Calculated properties

[DFT (PBEsol)] K2ZrWS6 in P4/mmm: average volume per atom = 22.8 Å³/atom
[rev-vdW-DF2] ε-Hf3N2, ε_biax = -2% in the (0001) plane: average volume per atom = 13.4 Å³/atom
[revPBE] B2 ZrRu in Pm-3m, at 20 GPa: average volume per atom = 16.2 Å³/atom; vs observed: ZrRu (Pm-3m) at ambient pressure: volume 17.21 Å³/atom (diffraction)
[DFT (PBE)] Sc2Ag5Al in R-3m, -3% uniaxial strain parallel to [11-20]: average volume per atom = 18.3 Å³/atom
[DFT-LDA] silicon carbide (SiC) in P6_3/mmc: average volume per atom = 8.3 Å³/atom; vs observed: SiC (27-layer polytype, R3m): volume 10.34 Å³/atom (diffraction)
[PET-MAD-S 1.6 (machine-learned potential)] wurtzite magnesium sulphide in P6_3mc: average volume per atom = 22.7 Å³/atom; vs observed: MgS (Fm-3m): volume 17.61 Å³/atom (diffraction)
[DFT (PBEsol)] SrGeSb in R3: average volume per atom = 30.1 Å³/atom
[TPSS] collapsed tetragonal Ca122 in I4/mmm: average volume per atom = 16.2 Å³/atom
[DFT (PBEsol)] potassium phosphide (K3P) in P6_3/mmc: average volume per atom = 34.3 Å³/atom
[DFT (PBEsol)] CoAl in R-3m, +1% biaxial strain in the (0001) plane: average volume per atom = 12.1 Å³/atom
[DFT (PBEsol)] Hf3Ti3N4 in R32, at p = 16 GPa: average volume per atom = 11.5 Å³/atom
[MACE-MPA-0 (machine-learned potential)] SrAg2Si2 in I4/mmm, at p = 2 GPa: average volume per atom = 20.3 Å³/atom; vs observed: SrAg2Si2 (I4/mmm) at ambient pressure: volume 20.11 Å³/atom (diffraction)